| Compound | Space group | System | Functional | Remark | Result | observed |
|---|---|---|---|---|---|---|
| MnFeAs | P-62m | - | r²SCAN | doubtful | average DOS within approximately ±0.2 eV of the Fermi level 0.378 states/eV per atom; spin polarization ratio near the Fermi energy 40.82 % | - |
| cubic MnCo | Pm-3m | - | r²SCAN | - | average DOS within approximately ±0.2 eV of the Fermi level 0.770 states/eV per atom; average electron speed at the Fermi level 3.510 10⁵ m/s; spin polarization ratio near the Fermi energy 81.14 %; Hill-averaged shear modulus G$_{H}$ 113.3 GPa; polycrystalline Young's modulus (Hill) 286.3 GPa; elastic stiffness coefficient c$_{11}$ 316.7 GPa | - |
| hexagonal W$_{2}$MoN$_{3}$ | P-6m2 | -3% uniaxial strain along [1-100] | PBE | - | average DOS within approximately ±0.2 eV of the Fermi level 0.531 states/eV per atom; E$_{strained}$ − E$_{unstrained}$ 16.05 meV per atom; uniaxial tensile stress (negative in compression) -17.32 GPa | - |
| tetragonal SnPb$_{4}$Ge$_{5}$ | I-4 | - | LDA | - | average DOS within approximately ±0.2 eV of the Fermi level 0.145 states/eV per atom | - |
| monoclinic WPtS$_{4}$ | P2/m | on the lattice of WPtSe4 | r²SCAN+rVV10 | - | average DOS within approximately ±0.2 eV of the Fermi level 0.450 states/eV per atom | - |
| rhombohedral Ga$_{2}$TeS | R-3m | - | PBE | - | average DOS within approximately ±0.2 eV of the Fermi level 0.456 states/eV per atom; average electron speed at the Fermi level 8.029 10⁵ m/s | - |
| tetragonal nickel selenide | P4$_{2}$/mmc | -3% uniaxial strain along [001] | PBEsol | doubtful: the average over energy may be far from the value at the Fermi level itself, and can even change the other way | average DOS within approximately ±0.2 eV of the Fermi level 0.275 states/eV per atom | - |
| trigonal Ga$_{2}$NAs | P3m1 | on the lattice of Ga2NP | PBEsol | - | average DOS within approximately ±0.2 eV of the Fermi level 0.095 states/eV per atom; Hill-averaged shear modulus G$_{H}$ 49.18 GPa; polycrystalline Young's modulus (Hill) 131.2 GPa; elastic stiffness coefficient c$_{11}$ 192.7 GPa; elastic stiffness coefficient c$_{12}$ 89.49 GPa; elastic stiffness coefficient c$_{13}$ 93.45 GPa | - |
| monoclinic W$_{2}$GeSi$_{3}$ | Cm | +2% uniaxial strain along [001], other dimensions held | r²SCAN+rVV10 | - | average DOS within approximately ±0.2 eV of the Fermi level 0.090 states/eV per atom | - |
| monoclinic TiNb$_{2}$TaC$_{4}$ | P2/m | +3.6% uniaxial strain along [010] | PBEsol | - | average DOS within approximately ±0.2 eV of the Fermi level 0.350 states/eV per atom; E$_{strained}$ − E$_{unstrained}$ 20.45 meV per atom; uniaxial tensile stress (negative in compression) 16.23 GPa | - |
| trigonal Sn$_{4}$C$_{3}$Ge | P3m1 | -0.75% uniaxial strain along [0001] | r²SCAN+rVV10 | - | average DOS within approximately ±0.2 eV of the Fermi level 0.182 states/eV per atom | - |
| ReSSe | P63mc | - | TPSS | - | average DOS within approximately ±0.2 eV of the Fermi level 0.710 states/eV per atom | - |
| orthorhombic YIn$_{3}$N$_{4}$ | Pmmm | - | AM05 | doubtful | average DOS within approximately ±0.2 eV of the Fermi level 0.014 states/eV per atom | - |
| ZrNbN2 | P4/mmm | -4.5% biaxial strain in the (001) plane, other dimensions held | PBEsol | - | average DOS within approximately ±0.2 eV of the Fermi level 0.356 states/eV per atom; average electron speed at the Fermi level 9.667 10⁵ m/s; E$_{strained}$ − E$_{unstrained}$ 130.3 meV per atom; ⟨σ$_{∥}$⟩ (tension positive) -47.12 GPa | - |
| Cu2Sb | P4/nmm | -0.75% biaxial strain in the (001) plane | r²SCAN | - | average DOS within approximately ±0.2 eV of the Fermi level 0.277 states/eV per atom; E$_{strained}$ − E$_{unstrained}$ 0.795 meV per atom; ⟨σ$_{∥}$⟩ (tension positive) -1.112 GPa | - |
| orthorhombic Ca$_{2}$InSb | Amm2 | - | PBE+D3(BJ) | - | average DOS within approximately ±0.2 eV of the Fermi level 0.670 states/eV per atom; average electron speed at the Fermi level 3.642 10⁵ m/s | - |
| monoclinic SnWS$_{4}$ | P2/m | - | r²SCAN | - | average DOS within approximately ±0.2 eV of the Fermi level 0.278 states/eV per atom | - |
| cubic Nb$_{3}$In | Pm-3n | - | PW91 | - | average DOS within approximately ±0.2 eV of the Fermi level 1.544 states/eV per atom | - |
| B2 ScRu | Pm-3m | -3% uniaxial strain along [110] | PBEsol | - | average DOS within approximately ±0.2 eV of the Fermi level 0.886 states/eV per atom; average electron speed at the Fermi level 5.254 10⁵ m/s; E$_{strained}$ − E$_{unstrained}$ 6.972 meV per atom; uniaxial tensile stress (negative in compression) -4.624 GPa | - |
| cubic platinum silicide | P2$_{1}$3 | on the lattice of NiSi | PBEsol | doubtful | average DOS within approximately ±0.2 eV of the Fermi level 0.211 states/eV per atom | - |
| tetragonal MnAu$_{2}$ | I4/mmm | on the lattice of BeAu2 | PBE | - | average DOS within approximately ±0.2 eV of the Fermi level 0.519 states/eV per atom; average electron speed at the Fermi level 6.210 10⁵ m/s; spin polarization ratio near the Fermi energy -43.29 %; largest on-site spin moment 3.614 μ_B | unstrained MnAu2 (I4/mmm): ordered moment = 3.6 μB (powder, for Mn, 0 K, neutron diffraction) |
| FeB-type titanium monosilicide | - | -3.6% uniaxial strain along [100], other dimensions held | WC | - | average DOS within approximately ±0.2 eV of the Fermi level 0.279 states/eV per atom | - |
| L10 NiFe | P4/mmm | +3% biaxial strain in the (100) plane | PBE | - | average DOS within approximately ±0.2 eV of the Fermi level 0.654 states/eV per atom; average electron speed at the Fermi level 4.562 10⁵ m/s; spin polarization ratio near the Fermi energy -37.08 %; largest on-site spin moment 2.606 μ_B | unstrained Fe0.5Ni0.5 (alloy, Fm-3m): ordered moment = 2.54 μB (single crystal, for Fe, 300 K, disordered, neutron scattering) |
| cubic Ta$_{6}$AlSb | Pm-3 | - | PBE | - | average DOS within approximately ±0.2 eV of the Fermi level 1.169 states/eV per atom | - |
| tetragonal RuNiCuAl | P4mm | +2% uniaxial strain along [001], other dimensions held | RPBE | - | average DOS within approximately ±0.2 eV of the Fermi level 1.088 states/eV per atom; average electron speed at the Fermi level 2.461 10⁵ m/s; E$_{strained}$ − E$_{unstrained}$ 3.338 meV per atom; uniaxial tensile stress (negative in compression) 3.897 GPa | - |
| orthorhombic BaPbRu$_{2}$O$_{6}$ | Imm2 | - | SCAN | - | average DOS within approximately ±0.2 eV of the Fermi level 0.246 states/eV per atom; spin polarization ratio near the Fermi energy -98.53 %; largest on-site spin moment 1.352 μ_B | - |
| TiMoS2Se2 | P3m1 | - | r²SCAN+rVV10 | doubtful | average DOS within approximately ±0.2 eV of the Fermi level 0.156 states/eV per atom | - |
| tetragonal MnFeCo$_{2}$ | P4/mmm | - | PBE | - | average DOS within approximately ±0.2 eV of the Fermi level 0.543 states/eV per atom; average electron speed at the Fermi level 2.933 10⁵ m/s; spin polarization ratio near the Fermi energy 61.03 %; largest on-site spin moment 3.052 μ_B | - |
| trigonal titanium disulfide | P-3m1 | - | rev-vdW-DF2 | - | average DOS within approximately ±0.2 eV of the Fermi level 0.181 states/eV per atom; average electron speed at the Fermi level 3.367 10⁵ m/s | - |
| monoclinic Pt$_{4}$SiGe$_{3}$ | Pm | - | PBE | - | average DOS within approximately ±0.2 eV of the Fermi level 0.458 states/eV per atom | - |
| LuTaS$_{2}$Se$_{2}$ | - | 2D sheet, -0.5% biaxial strain in its plane | PBEsol | - | average DOS within approximately ±0.2 eV of the Fermi level 0.144 states/eV per atom; E$_{strained}$ − E$_{unstrained}$ 0.507 meV per atom; average in-plane stress σ$_{2D}$ (+ tensile, − compressive) -0.357 N/m | - |
| orthorhombic IrNiGe$_{2}$ | Pmn2$_{1}$ | +1% biaxial strain in the (001) plane | PBE | doubtful | average DOS within approximately ±0.2 eV of the Fermi level 0.211 states/eV per atom | - |